Benchmark for C6H2Cl3OTl (C2/c)

Volume: calculated: r2SCAN+rVV10 14.99 Å³/atom | lab: 15.62 Å³/atom (100 K, diffraction)